Computed values

Compound; Symmetry; System; Functional; Result; measured
Eu2PH2; P-3m1; -; r²SCAN; atomic volume 19.5 Å³/atom; -
TaYRa₂O₆; Fm3̄m; -; r²SCAN; "crystallographic density Dx 8.73 g/cm3; cohesive energy of the solid 6.62 eV per atom"; -
MgBeH4; I41/a; -; the learned potential PET-MAD, at its own relaxed structure and not DFT's; "volume per atom (ML potential) 7.38 Å³/atom; formation energy calculated with a machine-learned force field (MLFF) -0.139 eV per atom; energy above competing phases from a machine-learned potential 42 meV per atom"; -
Ti₅B₂C₄; R3̄m; -; PBE; net magnetization 0.00 μB per atom; -
Au₂ThGe₂; I4/mmm; -; r²SCAN; net magnetization 0.00 μB per atom; -
YP₃O₉; Cc; -; r2SCAN0; atomic volume 14.7 Å³/atom; YP3O9 (P21/m): volume 14.33 Å³/atom (diffraction)
BaCrO₆Te; P2₁; -; r2SCAN+U; net magnetization 0.00 μB per atom; -
Sr₅BaO₆; Cmmm; start: r²SCAN; GW (G₀W₀@r2SCAN); calculated band gap 4.66 eV; -
double perovskite Ba₂LiIO₆; -; -; HSE06; calculated band gap 4.21 eV; -
ErSi; Cmcm; -; PBE; incompressibility 95 GPa; -
BiAgRb₂I₆; P3̄; -; r2SCAN+rVV10; calculated band gap 2.50 eV; -
Ti₃AlRbO₈; Amm2; -; r²SCAN; calculated band gap 3.49 eV; -
TiMnNaI₇; Cmc2₁; -; PBE; net magnetization 0.00 μB per atom; -
AlCoLiH₅; P4/nmm; -; PBE; formation energy per atom -0.21 eV per atom; -
SnPbS₂; Pmc2₁; -; r²SCAN; formation energy per atom -0.58 eV per atom; -
SnZrBa₂O₆; Fm3̄m; -; r²SCAN; "crystallographic density Dx 6.67 g/cm3; formation energy ΔEcp relative to the most competing phases -11 meV per atom; cohesive energy of the solid 6.06 eV per atom"; -
Bi₈B₂₇O₃₆F₉; P1; spin-unpolarized; r2SCAN+rVV10; atomic volume 13.3 Å³/atom; -
Pt₃MgO₆; Cmmm; -; r2SCAN+rVV10; formation energy per atom -1.17 eV per atom; -
BeHCl; Cmc2₁; -; r2SCAN+rVV10; formation energy per atom -0.90 eV per atom; -
Sc2Sn3I8Br4; C2/m; -; HSE06; calculated band gap 2.04 eV; -
La₃BC₃; P4/mmm; -; r²SCAN; net magnetization 0.00 μB per atom; -
NiCs₂O₃; Cmcm; double counting: following, kelvin: 600; PBEsol+DMFT at 600 K, paramagnetic; "energy gap from paramagnetic DMFT 0.0 eV; DMFT long-time local moment along one axis in the paramagnetic state, maximum over sites 0.5 μB; maximum DMFT instantaneous local moment √⟨m_z²⟩ 1.43 μB"; -
Ba2ClF3; P4/nmm; -; r²SCAN; formation energy per atom -3.91 eV per atom; -
Bi₂Ca₂NaCs; P3̄m1; -; r²SCAN; net magnetization 0.00 μB per atom; -